DFT results

Hf₃Si₅C₈ in No. 156 by r2SCAN -> hole mass (harmonic mean over directions) 0.433 m_e
Ti₃IrRhIn₃ intermetallic in No. 174 by BEEF-vdW -> formation energy -0.4 eV/atom
beryllium magnesium cadmium selenide (BeMgCd₂Se₄) in No. 111 by r2SCAN-L -> formation energy -0.9 eV/atom
lanthanum gold germanide (LaAu₂Ge₂) in No. 139 by r2SCAN -> volume 21 Å³/atom
YTeF in No. 129 by SevenNet-l3i5 (machine-learned potential) (remark: doubtful: it relaxed to a cell whose proportions differ from the given one's by over 8%) -> volume 24 Å³/atom
NaAgF4 in I4/mcm by LDA (remark: doubtful: it includes the strain energy of another functional's geometry) -> formation energy -1.9 eV/atom
YPd intermetallic in No. 63 by MS-PBEl -> calculated band gap 0.0 eV
W₃Ir₅ intermetallic in No. 38 by optB86b-vdW -> density of states within about 0.2 eV of the Fermi level 0.587 states/eV per atom
magnesium cadmium zinc oxide (MgCdZn₂O₄) in No. 156 by r2SCAN -> electron effective mass 0.22 m_e
Ga₃AlSbAs₃ in No. 25 by r2SCAN -> formation energy -0.4 eV/atom
wurtzite CdS by HSE06 (remark: without LO-TO splitting) -> highest zone-center phonon 296 cm-1 [expt.: CdS (F-43m): highest zone-centre phonon = 246 cm⁻¹ (film, 4.1 nm, 100 K, in situ resonant Raman)]
Zr₆In₃C₂As in No. 8 by MACE-MPA-0 (machine-learned potential) -> shear modulus (Hill average) 51.80 GPa, Young's modulus (Hill average) 133.8 GPa, highest zone-centre vibration of the computed cell 422.0 cm⁻¹, energy of mixing from Zr2InAs and Zr2InC in the R3m structure 53.4 meV/atom, Poisson's ratio (Hill average) 0.292, longitudinal speed of sound in a polycrystal 5.036 km/s
TaInS2 in P-6m2, -1.2% uniaxial strain along [0001] by TPSS -> volume 21 Å³/atom
Ta2Nb3N5 in P-6m2 by WC (remark: doubtful: it includes the strain energy of another functional's geometry) -> formation energy -1.6 eV/atom
V₅Mo₂ intermetallic in No. 139, at 10 GPa by r2SCAN -> lattice constant a 2.994 Å, lattice constant c 20.73 Å, density 7.980 g/cm³, mean distance to the nearest neighbour 2.576 Å, shortest distance from Mo to its first shell of neighbours 2.591 Å, longest distance from Mo to its first shell of neighbours 2.607 Å
211 MAX phase V₂AlC by HISS -> density of states within about 0.2 eV of the Fermi level 0.393 states/eV per atom